Calculated properties

With hybrid DFT (HSE06), we obtain for Mg2Zn3SSe4 (space group R3m) a computed smallest direct gap of 2.631 eV.
With hybrid DFT (HSE06), we obtain for MoW5Ir4Ni2 (space group No. 8) (remark: doubtful: it includes the strain energy of another functional's geometry) an energy of mixing from Mo3Ir2Ni and W3Ir2Ni in the P-6m2 structure of 0.853 meV/atom.
With DFT (PBEsol), we obtain for the (110) face of CoPtZn2 (space group No. 225) (8.3 Å thick film) a work function of 4.8 eV.
With hybrid DFT (HSE06), we obtain for Be substituting for Cu in delafossite CuGaO2 (space group R-3m) (25% Be) a computed widest gap near the Fermi level of 2.038 eV and a computed gap between filled and empty levels of 0.000 eV. As measured, undoped CuGaO2 (R-3m) has a band gap of 2.55 eV (powder, optical absorption).
Calculations on Nb5C2 (space group No. 15) with DFT (PBEsol) yield a bulk modulus of 226 GPa.
Calculations on a neutral oxygen-site vacancy in Ra2CuPoO6 (space group No. 225) (calculated in a cell of 40 atoms) with hybrid DFT (HSE06) yield a density of states within about 0.4 eV of the Fermi level of 0.151 states/eV per atom.
With r²SCAN+rVV10, we obtain for Cr substituting for Ni (site 2 of 2) in alpha-NiMoO4 (space group C2/m) (1 in 4) a substitution energy of -1.7 eV.
Calculations on the (0001) surface of Ba3Sr3Ca (space group P63/m) (3.4 Å film) with PET-OMat-S (machine-learned potential) yield a surface energy of 0.3 J/m2.